Computed values

Experiment gives NiFe (P4/mmm) a volume of 11.49 Å³/atom (diffraction). We ran MEAM (force field) on NiFe (P-6m2) and found that its cell volume per atom is 11 Å3/atom.
We ran SevenNet-0 (machine-learned potential) on TaTiRu2Rh2Co2 (Pmmm) (1 + 1 superlattice) and found that its Voigt–Reuss–Hill shear modulus is 54.77 GPa, its E_VRH is 152.5 GPa, its ν (Hill average) is 0.392, its longitudinal sound velocity vl (polycrystalline) is 5.205 km/s, its polycrystalline shear wave velocity is 2.192 km/s and its Debye temperature from elastic constants is 308.1 K.
When BaSrTi2O6 (P4/mmm) (2 + 2 superlattice) is calculated with GGA-PBE, the cell volume per atom is 13 Å3/atom.
When ScVSiGe (P2₁) (2:2 superlattice) is calculated with WC, the formation energy is -0.6 eV/atom.
Experiment gives ScN (Fm-3m) a density of 4.2 g/cm³ and a = 4.505 Å (NaCl type). We ran GGA-PBE on cubic ScN and found that its density ρ is 4.266 g/cm3, its mean nearest-neighbour distance is 2.256 Å, its lattice parameter a is 4.511 Å and its average distance between Sc and its 6 nearest neighbours is 2.256 Å.
We ran DFT-LDA on a sheet of MoSeTe (two layers, turned 180°, Te over Mo) (remark: doubtful) and found that its electron affinity (EA) is 5.0 eV.
When an isolated sheet of ZrNBr (2L, θ = 180°, Br atop N) is calculated with PBE+D3(BJ), the lattice parameter a is 3.626 Å, the mean nearest-neighbour distance is 2.386 Å, the separation of the outermost nuclei along the surface normal is 16.31 Å and the spacing d between monolayer centers in the bilayer is 9.755 Å.
When ordered ZnSe₀.₅Te₀.₂₅S₀.₂₅ (Pm) (1:1 superlattice) is calculated with SCAN, the harmonic average of the effective mass of holes over crystal directions is 0.314 m_0.
When MoWN2 (P3m1) (2 + 2 superlattice) is calculated with GGA-PBEsol, the density ρ is 12.87 g/cm3, the mean nearest-neighbour distance is 2.147 Å, the lattice parameter a is 2.835 Å, the c-axis lattice parameter is 11.41 Å, the average distance between Mo and its 6 nearest neighbours is 2.174 Å and the average distance between W and its 6 nearest neighbours is 2.169 Å.
When YAl₂SiGe (P-3m1) (2:2 superlattice) is calculated with PET-OMat-S (machine-learned potential), the cell volume per atom is 21 Å3/atom.
We ran DFT-LDA on cubic BaCl₂ (Fm-3m) and found that its longitudinal sound velocity vl (polycrystalline) is 3.927 km/s, its polycrystalline shear wave velocity is 1.890 km/s and its Debye temperature from elastic constants is 202.7 K.
We ran GGA-PBE on Zr2GeSiS2 (P-4m2) (remark: doubtful: it includes the strain energy of another functional's geometry) and found that its formation energy is -1.2 eV/atom.
When Zn₃Cd₃S₂Se₂Te₂ (Pc) (2:2 superlattice) is calculated with vdW-DF-cx, the harmonic average of the effective mass of holes over crystal directions is 0.211 m_0.
When a sheet of GaSe is calculated with DFT-LDA, the calculated direct gap Eg,dir is 2.285 eV.
We ran r²SCAN on ordered NaTa₀.₅Nb₀.₅O₃ (Pmm2) (2:2 superlattice) (remark: doubtful) and found that its harmonic average of the effective mass of holes over crystal directions is 1.627 m_0.
When CdHgSSe (P2221) (1 + 1 superlattice) is calculated with r²SCAN (remark: doubtful: it includes the strain energy of another functional's geometry), the formation energy is -0.5 eV/atom.
When ordered Zn₀.₅Cd₀.₅Se₀.₅Te₀.₅ (Pmm2) (3:3 superlattice) is calculated with PBE+D3(BJ), the harmonic average of the effective mass of holes over crystal directions is 0.153 m_0.
When A15 Mo₃Pt (Pm-3n) is calculated with GGA-PBEsol, the near-Fermi-level density of states (DOS, window half-width ≈ 0.4 eV) is 1.024 states/eV per atom.
When Ag₂Li₄BiSb (P4/mmm) (1:1 superlattice) is calculated with PET-MAD-S 1.6 (machine-learned potential), the bulk elastic modulus is 38 GPa.
We ran GGA-PBE on Hf₂NbWO₈ (P1) (2:2 superlattice) and found that its calculated bandgap energy is 0.0 eV.
When LaYRh2As2 (Imm2) (1 + 1 superlattice) is calculated with PET-OMat-S (machine-learned potential), the Voigt–Reuss–Hill shear modulus is 22.43 GPa, the E_VRH is 62.90 GPa, the largest normal-mode wavenumber at the simulation cell's Brillouin-zone center is 255.5 cm⁻¹, the ν (Hill average) is 0.402, the longitudinal sound velocity vl (polycrystalline) is 4.253 km/s and the polycrystalline shear wave velocity is 1.720 km/s.
We ran rev-vdW-DF2 on an isolated sheet of GeBiSbS₄ (bilayer, one layer rotated by 180°, S over deeper-lying S) and found that its lattice parameter a is 3.897 Å, its mean nearest-neighbour distance is 2.679 Å, its separation of the outermost nuclei along the surface normal is 22.92 Å and its spacing d between monolayer centers in the bilayer is 12.84 Å.
When HfTaNb₂C₄ (P-6m2) (1:1 superlattice) is calculated with GGA-PBE, the cell volume per atom is 14 Å3/atom.
When ordered CdS₀.₇₅Se₀.₂₅ (Amm2) is calculated with r²SCAN (remark: doubtful: it includes the strain energy of another functional's geometry), the formation energy is -0.8 eV/atom.